Simulation summary

With HSE06, we obtain for rhombohedral LaFeO3 a V/N of 12.1 Å³/atom. Experiment gives LaFeO3 (Pnma) a volume of 12.10 Å³/atom (50 K, diffraction).
With r2SCAN, we obtain for Pd6Te (space group R-3m) a V/N of 16.1 Å³/atom.
With r2SCAN, we obtain for scheelite-type RbTcO4 a V/N of 18.7 Å³/atom. Measurements on it find a volume of 18.70 Å³/atom (diffraction).
With r2SCAN, we obtain for Sc4AsSe3 (space group P6_3/mmc) a V/N of 20.7 Å³/atom.
With HSEsol, we obtain for Se5S (space group C2) a V/N of 26.4 Å³/atom.
With HSE06+D3, we obtain for B6O7N5H11 (space group P-1) a V/N of 8.5 Å³/atom.
Calculations on Tl2CdGeTe4 (space group I-42m) with r2SCAN yield a V/N of 32.9 Å³/atom. Measurements on it find a volume of 31.08 Å³/atom (175 K, diffraction).
Calculations on willemite-type Zn2GeO4 with r2SCAN yield a V/N of 13.3 Å³/atom. In the lab, Zn2GeO4 (R-3) shows a volume of 13.41 Å³/atom (diffraction).
Calculations on Sn2Sb2Te2S3 (space group P-3m1) with HSE06+D3 yield a V/N of 25.8 Å³/atom.
Calculations on Cu2In2Te3I2 (space group C2) with r2SCAN+rVV10 yield a V/N of 32.1 Å³/atom.
Calculations on Sn23O44 (space group P2/m) with r2SCAN yield a V/N of 13.3 Å³/atom.
With r2SCAN+U, we obtain for Ca4CrTiV2O12 (space group P-1) a V/N of 10.8 Å³/atom.
With r2SCAN, we obtain for Ta10Ga5GeC2 (space group P1) a V/N of 15.5 Å³/atom.
Calculations on Zr6Al2N (space group Fm-3m) with r2SCAN yield a V/N of 19.4 Å³/atom.
Calculations on Na2CuAl3Se6 (space group C2/c) with r2SCAN yield a V/N of 23.8 Å³/atom.
With r2SCAN, we obtain for K5Na2LiSi8 (space group Pbca) a V/N of 28.6 Å³/atom.
Calculations on Sc4TiB4N3 (space group P-3m1) with r2SCAN yield a V/N of 10.3 Å³/atom.
With r2SCAN+rVV10, we obtain for HgAsP3 (space group P3m1) a V/N of 23.3 Å³/atom.
With r2SCAN, we obtain for AlGeTaO6 (space group P42nm) a V/N of 10.0 Å³/atom.
Calculations on Ca7Ge4Cl28 (space group P-1) with r2SCAN+rVV10 yield a V/N of 29.6 Å³/atom.
With r2SCAN, we obtain for Na2ZnPbSn4 (space group Cc) a V/N of 29.0 Å³/atom.
With r2SCAN, we obtain for SrGd2O4 (space group Pnma) a V/N of 15.1 Å³/atom. In the lab, it shows a volume of 15.12 Å³/atom (diffraction).
With HSE06, we obtain for MgBe3Se4 (space group P-4m2) a V/N of 19.2 Å³/atom.
Calculations on PtSiS (space group R3) with r2SCAN+rVV10 yield a V/N of 16.2 Å³/atom.